Formula & Space group & Functional & Result & experimental value \\
\hline
PbS & Cmcm & r2SCAN+rVV10 & mean atomic volume 26 Å³ per atom & PbS (Fm-3m): volume 26.06 Å³/atom (250 K, diffraction) \\
Nb₃SiC(1 3 0) slab & Cmcm & DFT (r2SCAN) & hydrogen adsorption energy calculated with the r²SCAN functional -1.12 eV; NH₂ adsorption energy (r2SCAN) -1.11 eV; atomic hydrogen adsorption energy minus NH₂ adsorption energy from the r²SCAN meta-GGA -0.01 eV & - \\